DFT results

1. rhombohedral Co4Ge (space group R-3m): r²SCAN volume 11.3 Å³/atom
2. cubic YMg2 (space group Fd-3m): r²SCAN volume 25.9 Å³/atom [observed: YMg2 (P63/mmc): volume 25.47 Å³/atom (diffraction)]
3. CaNdAlO4 (space group I4mm): HSE06 volume 11.7 Å³/atom
4. trigonal Ag5Cl (space group P-3m1): r²SCAN volume 18.1 Å³/atom
5. orthorhombic BaAgB3O6 (space group C2221): PBEsol volume 12.8 Å³/atom
6. trigonal Sc3In3Se4S2 (space group P-3m1): r2SCAN+rVV10 volume 24.1 Å³/atom
7. orthorhombic Cr2WO6 (space group Pbcn): r2SCAN+U volume 10.2 Å³/atom [observed: Cr2WO6 (P42/mnm): volume 10.35 Å³/atom (diffraction)]
8. orthorhombic Mg2ZnO3 (space group Immm): r²SCAN volume 9.4 Å³/atom
9. orthorhombic ZnInSnN3 (space group Pnnm): r²SCAN volume 14.3 Å³/atom
10. orthorhombic Rb2Sr2Ca5 (space group Cmcm): r2SCAN+rVV10 volume 56.5 Å³/atom
11. triclinic LuSc22MoSe24S24 (space group P1): HSEsol volume 20.8 Å³/atom
12. orthorhombic TaO(PO4) (space group P212121): r²SCAN volume 14.3 Å³/atom [observed: TaO(PO4) (P21/c): volume 14.08 Å³/atom (diffraction)]